half-Heusler NbIrGe (under uniaxial strain of -3% in the [111] direction) was studied in r2SCAN meta-GGA, where its volume equals 17.7 Å³ per atom. As measured, unstrained NbIrGe (Pnma) has a volume of 15.52 Å³/atom (diffraction).